tetragonal PbTiO3 (space group P4mm), Si substituting for Pb, 1 in 8 | r²SCAN0 | calculated electronic gap between occupied and empty levels 2.442 eV
Zr2S3Se (space group C2/m), sheet, 2 layers | DFT-LDA | ionization potential (IP) 6.2 eV; vs experiment: ZrS1.5Se0.5 (alloy, P-3m1): ionisation energy = 6.74 eV ((001) face, photoemission threshold)
ZnO (space group Pnma), (001) surface, 7.8 Å film | hybrid DFT (HSE06) | ionization potential (IP) 6.2 eV; vs experiment: ZnO (P63mc): ionisation energy = 7.92 eV
CaLa<sub>2</sub>HfO<sub>6</sub> (space group P2<sub>1</sub>/c, #14), Na<sub>Ca</sub> center, 1 out of 4 | DD-r²SCANH (remark: doubtful: the run may have ended in a false, metastable or unconverged electronic or spin state) | calculated maximum gap around the Fermi energy 6.484 eV | calculated electronic gap between occupied and empty levels 0.000 eV | maximum local spin moment 0.169 Bohr magnetons
BiInMn2O6 (space group R3), Sn substituting for Bi, 1 in 4 | hybrid DFT (HSE06) | calculated maximum gap around the Fermi energy 0.729 eV | calculated electronic gap between occupied and empty levels 0.729 eV | net μ<sub>spin</sub> per cell 33 Bohr magnetons | maximum local spin moment 4.442 Bohr magnetons
V<sub>12</sub>Ga<sub>2</sub>NiPd (space group Fm-3, #202) | DFT (r2SCAN) | volumetric mass density 7.152 g/cm^3 | average nearest-neighbor distance 2.410 Å | a 9.475 Å | mean Ni–neighbor distance (12 nearest neighbors) 2.591 Å | mean Pd–neighbor distance (12 nearest neighbors) 2.689 Å
KHgC<sub>2</sub>N<sub>2</sub>I (space group Cmcm, #63), I<sub>Hg</sub><sup>0</sup> center, cell size N<sub>atoms</sub> = 28 | DFT (r2SCAN) | average nearest-neighbor outward relaxation at the defect site 0.221 Å | displacement d<sub>max</sub> of the most displaced host atom 0.283 Å
Ca<sub>2</sub>Pd<sub>6</sub>Sb (110) (space group C2/m, #12), thickness t = 9.7 Å | DFT (r2SCAN) | average nearest-neighbor distance 2.664 Å | slab thickness between the outermost nuclei 8.539 Å | minimum interatomic distance 2.527 Å
IrP<sub>2</sub> (space group P2<sub>1</sub>/c, #14) | DFT (r2SCAN) | a 5.770 Å | b lattice parameter 5.806 Å | c lattice constant 5.870 Å | volumetric mass density 9.216 g/cm^3 | average nearest-neighbor distance 2.258 Å | conventional unit-cell parameter β 111.3 °; vs experiment: a = 5.74, b = 5.79, c = 5.85 Å (powder, on the paper's own axes), density = 9.32 g/cm³ (300 K)
ordered RhIn<sub>0.2</sub>Al<sub>0.8</sub> (space group P4/mmm, #123), Tl<sub>Al</sub> center (site 1 of 2), 1 out of 16 | hybrid DFT (HSE06) | N(E) within ~0.4 eV of E<sub>F</sub> 0.197 states/eV per atom
TiSi<sub>2</sub>C<sub>3</sub> (11-20) (space group P3m1, #156), thickness t = 7.8 Å | r²SCAN+rVV10 | calculated bandgap energy 0.8 eV
SiBi4Se7 (space group P-3m1), Ge substituting for Bi (site 1 of 2), 1 in 12 | DFT (r2SCAN) (remark: doubtful: it includes the strain energy of another functional's geometry) | substitution energy 0.5 eV
ordered LiCl<sub>0.5</sub>Br<sub>0.5</sub> (space group P-4m2, #115), Te<sub>Br</sub> center, 1 out of 8 | PBEsol+D3(BJ) | net μ<sub>spin</sub> per cell 1 Bohr magnetons | maximum local spin moment 0.377 Bohr magnetons
delafossite LaCuO2 (space group R-3m), Te substituting for Cu, 25% Te | r²SCAN+rVV10 | net μ<sub>spin</sub> per cell 1 Bohr magnetons | maximum local spin moment 0.152 Bohr magnetons
Sn2S3, sheet | hybrid DFT (HSE06) | calculated maximum gap around the Fermi energy 1.751 eV | calculated electronic gap between occupied and empty levels 1.751 eV
RhSeI (space group P2<sub>1</sub>/m, #11), atomically thin sheet, thickness 1 layer | SG4 | EA 4.0 eV
AgFeO2, (001) film, about 10 Å thick (on the ordered crystal's own axes), with Na for the outermost Ag | optPBE-vdW | work function φ 3.4 eV
SnSi10C (space group Pm), Ga substituting for Si (site 10 of 10), 1 in 40 | hybrid DFT (HSE06) (remark: doubtful: it includes the strain energy of another functional's geometry) | substitution energy 0.6 eV
Ti2TaNi (space group P4/mmm), (110) surface, 6.3 Å film | DFT (PBEsol) | N(E) within ~0.2 eV of E<sub>F</sub> 1.266 states/eV per atom
IrNi<sub>5</sub> (space group Cm, #8) | vdW-DF | N(E) within ~0.2 eV of E<sub>F</sub> 1.684 states/eV per atom | DOS spin polarization near E<sub>F</sub> -59.50 % | maximum local spin moment 0.732 Bohr magnetons
ordered Mg<sub>0.4</sub>Cd<sub>0.6</sub>Te (100) (space group Imm2, #44), thickness t = 6.9 Å | hybrid DFT (HSE06) | calculated bandgap energy 2.7 eV; vs experiment: Mg0.4Cd0.6Te (alloy, F-43m): band gap = 2.35 eV (film, 5 K)
Sc<sub>5</sub>Co<sub>2</sub>Te (space group Fmmm, #69), Te<sub>Co</sub><sup>0</sup> center, 32-atom supercell, referenced to the pure elements | PET-OMat-S (machine-learned potential) | E<sub>form</sub> -0.9 eV
Rh2CoSn (space group I4/mmm) | WC | N(E) within ~0.2 eV of E<sub>F</sub> 1.013 states/eV per atom | average Fermi velocity 2.661 10⁵ m/s | DOS spin polarization near E<sub>F</sub> -48.14 % | maximum local spin moment 1.715 Bohr magnetons
Sc5Ag4In (space group P4/mmm), (110) surface, 9.6 Å film | PET-OMAD-S (machine-learned potential) | surface energy 1.2 J/m2
YCu<sub>2</sub>Al<sub>3</sub> (space group P6/mmm, #191) | r²SCAN+D3(BJ)+SOC | N(E) within ~0.4 eV of E<sub>F</sub> 0.256 states/eV per atom
Mg<sub>6</sub>RhAg<sub>2</sub> (space group P-3m1, #164) | DFT (PBEsol) | cell volume per atom 18 Å³/atom
ZrSe3 (space group P21/m), Mo substituting for Zr, 1 in 12 | rVV10 (remark: doubtful: the moment doesn't fit the electron count, so bands are partly filled on this k-mesh) | N(E) within ~0.4 eV of E<sub>F</sub> 0.170 states/eV per atom | DOS spin polarization near E<sub>F</sub> 3.41 % | net μ<sub>spin</sub> per cell 0.905 Bohr magnetons | maximum local spin moment 0.765 Bohr magnetons
Zn2PAt (space group I-42d), (110) surface, 4.2 Å film | mBEEF | EA 3.4 eV
NpAs<sub>2</sub> (space group P4/nmm, #129) | OFR2 | calculated bandgap energy 0.0 eV
HfPtNiIn (110) (space group F-43m, #216), thickness t = 4.5 Å | hybrid DFT (HSE06) | work function φ 4.2 eV
Sr<sub>2</sub>Cu<sub>4</sub>GaSn<sub>3</sub> (space group P-4m2, #115), Xe<sub>i</sub><sup>0</sup> center, cell size N<sub>atoms</sub> = 30 | DFT (PBEsol) | N(E) within ~0.4 eV of E<sub>F</sub> 0.356 states/eV per atom
MgNiSi (space group P4/nmm, #129), Cu<sub>Ni</sub> center, 1 out of 8 | DFT (PBEsol) | substitution energy 0.8 eV